First-principles data

A sheet of HfSSe was studied in PBE, where its mean electron effective mass equals 0.38 electron masses.
Within PBE+U, CuCo$_{12}$Gd (#226) is found to have a formation energy of -0.01 eV per atom.
Within WC, Ni$_{2}$La$_{3}$ (#148) is found to have a density of states within about 0.4 eV of the Fermi level of 1.089 states/eV per atom.
Within PBE, AlFe$_{2}$BiO$_{6}$ (#146) ((0001) biaxial strain, ε = -1.6%) is found to have a net magnetic moment of 0.00 μB per atom.
Within EAM (force field), 4H-Au (P63/mmc) (+0.75% uniaxial strain along [0001]) is found to have an energy relative to the unstrained cell of 0.367 meV/atom and a uniaxial stress, positive in tension of 0.885 GPa.
Within MACE-MPA-0 (machine-learned potential), MnRb$_{2}$Te$_{2}$ (#72) (sheared by +4.5% between the [001] and [100] axes) is found to have an energy relative to the unstrained cell of 2.222 meV/atom and a shear stress of 0.376 GPa.
half-Heusler PtHfGe (#216) was studied in AM05, where its volume equals 19.0 Å³ per atom.
Within PBEsol, TaGaC$_{2}$ (#186) is found to have a bulk modulus of 163 GPa.
Within PBE, Ga$_{2}$InPAs$_{2}$ (#156) (uniaxially strained by +3% along [11-20]) is found to have a lowest optical phonon at the zone centre (negative if imaginary) of 45.28 cm⁻¹.
Within LDA, 1T-IrTe$_{2}$ is found to have a density of states within about 0.2 eV of the Fermi level of 0.584 states/eV per atom and a mean Fermi velocity of 5.955 10⁵ m/s.
Within PBEsol, MnB$_{4}$ (#71) (ferromagnetic) is found to have a density of states within about 0.4 eV of the Fermi level of 0.188 states/eV per atom, a spin polarisation near the Fermi level of -4.40 % and a largest spin moment on one atom of 0.516 μB.
SnSSe (#8) ((001) biaxial strain, ε = +2%) was studied in r²SCAN+D3(BJ), where its volume equals 25.3 Å³ per atom.
Pb$_{2}$Ba$_{3}$O$_{7}$ (#139) was studied in LAK (remark: doubtful), where its hole mass (harmonic mean over directions) equals 2.485 m_e.
Pb4Cd2Se4TeS (Amm2) was studied in r²SCAN (remark: doubtful), where its density of states within about 0.4 eV of the Fermi level equals 0.032 states/eV per atom.
In the lab, Si0.5Ge0.5 (diamond-type random alloy, Fd-3m) shows a highest zone-centre phonon of 490 cm⁻¹ (film, 300 K, Raman scattering). ordered Si$_{0.5}$Ge$_{0.5}$ (#53) ((001) biaxial strain, ε = -3%) was studied in Tersoff (force field) (remark: without LO-TO splitting), where its highest zone-center phonon frequency equals 540 cm⁻¹.
As measured, Ga4GeO8 (C2/m) has a = 12.169, b = 3.005, c = 9.414 Å (diffraction, on the paper's own axes). Within PBEsol, α-Ga4GeO8 (C2/m) is found to have a lattice constant a of 12.24 Å, a lattice constant b of 3.016 Å, a lattice constant c of 9.413 Å, a density of 5.595 g/cm³, a mean distance to the nearest neighbour of 1.856 Å and a β of the conventional cell of 125.0 °.